Simulation summary

When CuAg₂Pt₃ (P-3m1) is calculated with PET-MAD-S 1.6 (machine-learned potential), the C44 is 28.89 GPa, the polycrystalline Poisson's ratio ν (Hill average) is 0.357, the polycrystalline P-wave velocity is 3.934 km s⁻¹, the transverse sound velocity v_t of the polycrystalline aggregate is 1.857 km s⁻¹ and the Debye temperature from elastic constants is 250.7 K.
We ran rVV10 on In2PbGeTe2 (Cm) (+2% biaxial strain in the (001) plane) and found that its frequency of the lowest Γ-point optical mode (negative values denote imaginary frequencies) is 24.53 cm^-1.
When V₂SrBa₂O₈ (R-3m) is calculated with GGA-PBEsol, the average volume per atom is 15.0 Å³ per atom.
When TiSn₂Se₆ (R-3) is calculated with rVV10 (remark: doubtful: it relaxed to a cell whose proportions differ from the given one's by over 8%), the near-Fermi-level density of states (DOS, window half-width ≈ 0.2 eV) is 0.521 states/eV per atom, the Hill-averaged shear modulus G_H is 11.84 GPa, the Hill-averaged Young's modulus is 32.21 GPa, the C11 is 84.81 GPa, the C12 is 31.14 GPa and the C13 is 26.22 GPa.
We ran r²SCAN on Ti₂Mg₂SrO₇ (Imm2) (-3% [100] uniaxial strain, lateral dimensions fixed) and found that its nearest-neighbor distance averaged over all atoms is 1.961 Å, its shortest Mg–neighbor distance in the first coordination shell is 1.954 Å and its largest Mg–ligand distance in the first coordination shell is 2.258 Å.
We ran DD-PBE0 on InLuO₃ (Imma) and found that its calculated energy gap is 3.71 eV.
When LaAl₄ (I4/mmm) is calculated with MS1, the average volume per atom is 21.1 Å³ per atom.
Experiment gives unstrained ZnTe (F-43m) a volume of 28.08 Å³/atom (diffraction). We ran CHGNet 0.3.0+D3(BJ) (machine-learned potential) on ZnTe (zinc telluride) (-2.4% [110] uniaxial strain) and found that its average volume per atom is 28.2 Å³ per atom.
When Hg6SSe5 (P3m1) is calculated with PET-OMat-S (machine-learned potential), the frequency of the lowest Γ-point optical mode (negative values denote imaginary frequencies) is 17.11 cm^-1.
We ran DFT-LDA on Hg₂Cd₄S₃Te₃ (Cm) (remark: doubtful: it includes the strain energy of another functional's geometry) and found that its heat of formation is -0.34 eV per atom.
We ran HISS on CaGa2Se4 (P-42m) (remark: without LO-TO splitting) and found that its ω_max(Γ) is 292 cm^-1.
We ran HSE on MnCu₂SiSe₄ (I-42m) (in the Cu₂CdSiSe₄ lattice) and found that its nearest-neighbor distance averaged over all atoms is 2.382 Å and its Mn-site bond length averaged over the 4 nearest neighbours is 2.610 Å.
When La2Mn2O3Te2 (I4/mmm) (on the lattice of La2Mn2O3Se2) is calculated with WC, the net spin moment is 0.00 Bohr magnetons per atom.
When NbP₂ (niobium diphosphide) (C2/m) ((001) in-plane biaxial strain of -1%) is calculated with PET-OMat-S (machine-learned potential), the frequency of the lowest Γ-point optical mode (negative values denote imaginary frequencies) is 140.6 cm^-1.
We ran DFT-LDA on Cs₂GeCl₄Br₂ (I4/mmm) (remark: doubtful) and found that its directionally averaged hole effective mass (harmonic mean) is 1.104 m0.
We ran r2SCAN+SOC on Nb2Pt (I4/mcm) (+1.6% biaxial strain in the (001) plane) and found that its average volume per atom is 18.1 Å³ per atom.
We ran r²SCAN on Al₂In₂AsP₃ (P3m1) and found that its frequency of the lowest Γ-point optical mode (negative values denote imaginary frequencies) is 45.11 cm^-1.
We ran r²SCAN on VZrAs (I4/mmm) and found that its volumetric mass density is 7.221 g/cc, its nearest-neighbor distance averaged over all atoms is 2.643 Å, its unit cell dimension a is 3.761 Å, its c-axis lattice parameter is 14.11 Å and its As-site bond length averaged over the 9 nearest neighbours is 2.685 Å.
When Mn2NiPt9 (P-3m1) is calculated with MGGAC, the near-Fermi-level density of states (DOS, window half-width ≈ 0.4 eV) is 0.733 states/eV per atom, the spin polarization around the Fermi energy is -8.34 % and the maximum local spin moment is 4.058 μB.
We ran DFT-LDA on TaRh2Ru (P4/mmm) and found that its near-Fermi-level density of states (DOS, window half-width ≈ 0.2 eV) is 0.764 states/eV per atom and its average Fermi velocity is 4.874 10⁵ m/s.
When Ti₃TaSi₈ (C222) is calculated with r²SCAN, the calculated energy gap is 0.00 eV.
We ran rMS-RPBEl on Ni₅Cr (F-43m) (remark: not the ground state) and found that its calculated energy gap is 0.00 eV.
When Tl₂YLaTe₃S (Pm) is calculated with vdW-DF-cx (remark: doubtful: it includes the strain energy of another functional's geometry), the heat of formation is -1.22 eV per atom.
We ran PBEsol+DMFT on MoCoPt2 (Cmcm) and found that its maximum PM-phase persistent d-shell moment is 0.668 μB, its largest instantaneous d-shell magnetic moment is 1.812 μB and its QP mass enhancement is 1.603.